Within PBEsol, ordered In$_{0.6}$Ga$_{0.4}$N in Imm2 is found to have a Debye temperature Θ$_D$ from the average sound velocity of 445.8 K.
VMgI$_4$ in R$\bar{3}$m (ε_[11$\bar{2}$0] = +3.6%, uniaxial) was studied in SCAN+rVV10, where its largest single-site spin moment (m$_{max}$) equals 2.687 μB.
Within mTASK, ordered BeMgSe$_{1.5}$Te$_{0.5}$ in R3m (+2% strain along the [1$\bar{1}$00] axis, no transverse cell relaxation) is found to have a calculated direct band gap of 3.223 eV.
Within PBEsol, Na$_2$KP in Immm (remark: doubtful) is found to have a static k value of 18.
ordered Ga$_{0.75}$Al$_{0.25}$P$_{0.25}$As$_{0.75}$ in Pmm2 (ε_[010] = -1.5%, uniaxial) was studied in r2SCAN+D3(BJ), where its average ε$_∞$ equals 10.05 and its polarization-averaged long-wavelength refractive index equals 3.170.
Within PBEsol, KBa2SbO in P4/mmm is found to have a calculated bandgap of 0.2 eV.
Within HSE06, Sr$_2$Sb$_2$O$_7$ (strontium pyroantimonate) in Imma (under biaxial strain of -2.4% in the (001) plane) is found to have a calculated direct band gap of 3.992 eV.
Within r2SCAN, ordered Al$_{0.5}$Ga$_{0.5}$ in R$\bar{3}$m is found to have a ρ(300 K) of 5 μΩ·cm.
ScInGaN3 in P3m1 (at 6 GPa) was studied in LDA, where its calculated direct band gap equals 1.796 eV.
Within BLYP, TaTiGe$_2$ in Pmmm is found to have a calculated bandgap of 0.0 eV.
Within BLYP, Co$_6$VMnSi$_4$ in C2/m (cell parameters taken from MnVCo$_6$Ga$_4$) is found to have a DOS near E$_F$ (about ±0.4 eV) of 0.739 states/eV per atom, an electron spin polarization in an energy window around E$_F$ of 4.22 % and a largest single-site spin moment (m$_{max}$) of 3.127 μB.
ordered InP$_{0.4}$As$_{0.6}$ in Imm2 was studied in PET-OMat-S+D3(BJ) (machine-learned potential), where its bulk modulus equals 57 GPa.
Within HSE06, AlLaSeS in Pm (under biaxial strain of -0.8% in the (001) plane) (remark: without LO-TO splitting) is found to have an ω$_{max}$(Γ) of 332 cm-1.
Within DD-RSH-CAM, ordered Cs$_{1.25}$K$_{0.75}$S$_{0.5}$Se$_{0.5}$ in Cm (ε_[100] = -1.2%, uniaxial) is found to have a calculated direct band gap of 4.092 eV.
Cs$_2$TiBr$_6$ (cesium hexabromotitanate) in Fm$\bar{3}$m was studied in r2SCAN (remark: without LO-TO splitting), where its ω$_{max}$(Γ) equals 254 cm-1.
2H-silver aluminum oxide (+3% strain along the [0001] axis, no transverse cell relaxation) was studied in r2SCAN (remark: without LO-TO splitting), where its ω$_{max}$(Γ) equals 776 cm-1. In the lab, unstrained AgAlO2 (3-layer polytype, R-3m) shows a highest zone-centre phonon of 711 cm⁻¹ (powder, Raman).
Hg$_2$Cd$_3$MgTe$_6$ in P3m1 (+3.6% strain along the [1$\bar{1}$00] axis, no transverse cell relaxation) was studied in HSE06, where its calculated bandgap equals 0.7 eV.
Within LDA, wurtzite MgSe in P63mc (-4.5% biaxial strain in the (10-10) plane) is found to have a calculated bandgap of 2.3 eV. When unstrained MgSe (zinc blende, F-43m) is measured, the band gap is 4.05 eV (300 K).
PdLiCsO$_2$ in C2/m was studied in PBEsol, where its mean bond length between the Li site and its 4 nearest neighbours equals 2.019 Å.
AlCu$_2$Y$_3$ in P4/mmm was studied in HSE06, where its calculated bandgap equals 0.0 eV.
ordered AlAs$_{0.75}$Sb$_{0.25}$ in Pmm2 (under biaxial strain of +1% in the (001) plane) was studied in MS1, where its calculated direct band gap equals 1.341 eV.
Within PBEsol, CdAs$_2$ (cadmium diarsenide) in I4$_1$22 (ε_[001] = +0.8%, uniaxial) is found to have a lowest q = 0 optical phonon frequency ν$_{opt}$ (minus sign if imaginary) of 47.80 cm-1.
NiCu$_3$ in Fm$\bar{3}$m was studied in PBEsol, where its enthalpy of formation equals 0.0 eV per atom.
CaO$_2$ (calcium peroxide) in Pna2$_1$ (under biaxial strain of -1% in the (001) plane) was studied in PBEsol, where its lowest q = 0 optical phonon frequency ν$_{opt}$ (minus sign if imaginary) equals 133.1 cm-1, its average ε$_∞$ equals 3.529 and its polarization-averaged long-wavelength refractive index equals 1.879. As measured, unstrained CaO2 (tetragonal, I4/mmm) has a refractive index of 1.895 (at 589 nm).
Within r2SCAN, SrMgZn in P4/nmm (remark: without LO-TO splitting) is found to have an ω$_{max}$(Γ) of 226 cm-1.
NbSi$_3$C$_4$ in P3m1 was studied in MS-PBEl (remark: doubtful: it includes the strain energy of another functional's geometry), where its enthalpy of formation equals 0.0 eV per atom.
Al$_2$ZnCu$_4$Hf in P4/mmm was studied in SG4, where its DOS near E$_F$ (about ±0.2 eV) equals 0.311 states/eV per atom.
Within r2SCAN-L, TiSe$_3$ (titanium triselenide) in P2$_1$/m is found to have a calculated bandgap of 0.2 eV.
hexagonal SnFe$_3$ (under biaxial strain of +2.4% in the (0001) plane) was studied in HSE06, where its volume per atom equals 15 Å³/atom. In the lab, unstrained SnFe3 (P63/mmc) shows a volume of 13.98 Å³/atom (diffraction).
Within PBEsol, Pt$_2$CaSiGe in I4mm is found to have a DOS near E$_F$ (about ±0.2 eV) of 0.512 states/eV per atom, an elastic constant C$_{11}$ of 175.9 GPa, an elastic constant C$_{12}$ of 56.86 GPa, an elastic constant C$_{13}$ of 101.1 GPa, an elastic constant C$_{33}$ of 190.9 GPa and an elastic constant C$_{44}$ of 44.77 GPa.
TiAg$_2$Rb$_2$Se$_4$ in C222 (cell parameters taken from K$_2$Ag$_2$TiSe$_4$) was studied in DD-r2SCANH+SOC, where its calculated direct band gap equals 2.981 eV.
Within r2SCAN, NiPd3In8 in Pm-3m (remark: doubtful) is found to have a DOS near E$_F$ (about ±0.4 eV) of 0.344 states/eV per atom.